{"formula": "zinc-blende gallium arsenide", "case": "+3.6% axial strain in the [111] direction", "xc": "DFT-r2SCAN", "remark": "without LO-TO splitting", "highest phonon wavenumber at q = 0 (without LO–TO splitting) [cm-1]": 262, "observed": "unstrained GaAs (F-43m): highest zone-centre phonon = 269 cm⁻¹ (far-infrared ellipsometry)"}
{"formula": "HfZrSe3Te", "sg": "No. 156", "case": "under biaxial strain of +1% in the (0001) plane", "xc": "rVV10", "remark": "without LO-TO splitting", "highest phonon wavenumber at q = 0 (without LO–TO splitting) [cm-1]": 232}
{"formula": "SrAuAs", "sg": "No. 194", "xc": "DFT-PBEsol", "remark": "without LO-TO splitting", "highest phonon wavenumber at q = 0 (without LO–TO splitting) [cm-1]": 168}
{"formula": "AgCd2InS4", "sg": "No. 121", "case": "at 6 GPa", "xc": "SevenNet-l3i5+D3(BJ) (machine-learned potential)", "remark": "without LO-TO splitting", "highest phonon wavenumber at q = 0 (without LO–TO splitting) [cm-1]": 341}
{"formula": "ZrSe2Br2", "sg": "No. 12", "xc": "PET-OMAD-S+D3(BJ) (machine-learned potential)", "remark": "without LO-TO splitting", "highest phonon wavenumber at q = 0 (without LO–TO splitting) [cm-1]": 308}
{"formula": "Ag2CuAsTe4", "sg": "I-4", "case": "-1% biaxial strain in the (110) plane", "xc": "DFT-r2SCAN", "remark": "without LO-TO splitting", "highest phonon wavenumber at q = 0 (without LO–TO splitting) [cm-1]": 198}
{"formula": "Ga3AlN3As", "sg": "No. 156", "xc": "DFT-PBEsol", "remark": "without LO-TO splitting", "highest phonon wavenumber at q = 0 (without LO–TO splitting) [cm-1]": 716}
{"formula": "hcp iridium", "xc": "DFT-r2SCAN", "remark": "without LO-TO splitting", "highest phonon wavenumber at q = 0 (without LO–TO splitting) [cm-1]": 199}
{"formula": "CrSbF6", "sg": "No. 148", "case": "[1-100]–[0001] shear strain: +4.5%", "xc": "DFT-HSE06", "remark": "without LO-TO splitting", "highest phonon wavenumber at q = 0 (without LO–TO splitting) [cm-1]": 596}
{"formula": "GaAlS2Se", "sg": "No. 8", "case": "under biaxial strain of +0.5% in the (100) plane", "xc": "DFT-r2SCAN", "remark": "without LO-TO splitting", "highest phonon wavenumber at q = 0 (without LO–TO splitting) [cm-1]": 497}
{"formula": "silver oxide", "sg": "No. 225", "xc": "MACE-MPA-0 (machine-learned potential)", "remark": "without LO-TO splitting", "highest phonon wavenumber at q = 0 (without LO–TO splitting) [cm-1]": 115, "observed": "Ag2O (Pn-3m): highest zone-centre phonon = 540 cm⁻¹ (powder, 300 K, far-infrared absorption)"}
{"formula": "WRuIr2", "sg": "No. 38", "xc": "DFT-PBEsol", "remark": "without LO-TO splitting", "highest phonon wavenumber at q = 0 (without LO–TO splitting) [cm-1]": 242}
{"formula": "Ag2ZnPbTe4", "sg": "No. 82", "xc": "DFT (LDA)", "remark": "without LO-TO splitting", "highest phonon wavenumber at q = 0 (without LO–TO splitting) [cm-1]": 183}
{"formula": "Mg4AuCu", "sg": "I422", "xc": "PET-MAD-S 1.6 (machine-learned potential)", "remark": "without LO-TO splitting", "highest phonon wavenumber at q = 0 (without LO–TO splitting) [cm-1]": 261}
{"formula": "GaAl3P2Bi2", "sg": "No. 160", "case": "under biaxial strain of -0.75% in the (0001) plane", "xc": "DFT-PBEsol", "remark": "without LO-TO splitting", "highest phonon wavenumber at q = 0 (without LO–TO splitting) [cm-1]": 415}
{"formula": "Be3Zn2Se5", "sg": "No. 160", "xc": "MACE-MPA-0+D3(BJ) (machine-learned potential)", "remark": "without LO-TO splitting", "highest phonon wavenumber at q = 0 (without LO–TO splitting) [cm-1]": 558}